Simulation summary

PBEsol+DMFT at 600 K with J = 0.73 eV and a fixed double counting, paramagnetic run on TiMnGe (No. 189), j: 0.73, double counting: fixed, kelvin: 600 finished: charge gap of the paramagnetic DMFT solution = 0.0 eV, mass enhancement m*/m from DFT+DMFT = 3.50, DMFT electronic specific heat coefficient per formula unit = 28.3 mJ/(mol K²), max. long-lived local moment mz (DMFT, PM phase) = 1.90 μ_B, largest equal-time local moment along one axis in DMFT = 2.66 μ_B
r2SCAN+rVV10 run on GaSnTaS5 (No. 14) finished: magnetic moment = 0.0 μB per atom
r2SCAN+rVV10 run on V2O5 (No. 150) finished: magnetic moment = 0.0 μB per atom
r²SCAN run on Ba2ZnIrO6 (No. 166) finished: ρ = 7.56 g/cm³, energy above the convex hull of competing phases = 19 meV per atom, cohesive energy of the solid = 4.96 eV per atom
r²SCAN run on Co3Ni4Pt (No. 123) finished: ΔHf = 0.0 eV per atom
r2SCAN+U run on Cu3TcO4 (No. 215) finished: cell volume per atom = 12 A^3/atom
r²SCAN run on Zr2Fe2In (Cmmm) finished: ρ = 7.44 g/cm³, energy above the convex hull of competing phases = 128 meV per atom, cohesive energy of the solid = 4.79 eV per atom, electronic DOS g(EF) = 0.58 per eV per atom
r²SCAN run on Ca2Sb2O7 (Imma) finished: cell volume per atom = 13 A^3/atom [lab value: Ca2Sb2O7 (Fd-3m): volume 12.27 Å³/atom (diffraction)]
r2SCAN+rVV10 run on TaBF8 (C2/m) finished: calculated band-gap energy = 6.1 eV
r²SCAN run on Zr3Ti3Cr6Ge5Si(0001) slab (No. 189) finished: surface energy = 2.0 J/m2
HSEsol run on Cs2SbBr6 (Fm-3m) finished: calculated band-gap energy = 0.0 eV
r2SCAN+U run on Bi3FeO6 (No. 36) finished: ρ = 8.38 g/cm³, energy above the convex hull of competing phases = 70 meV per atom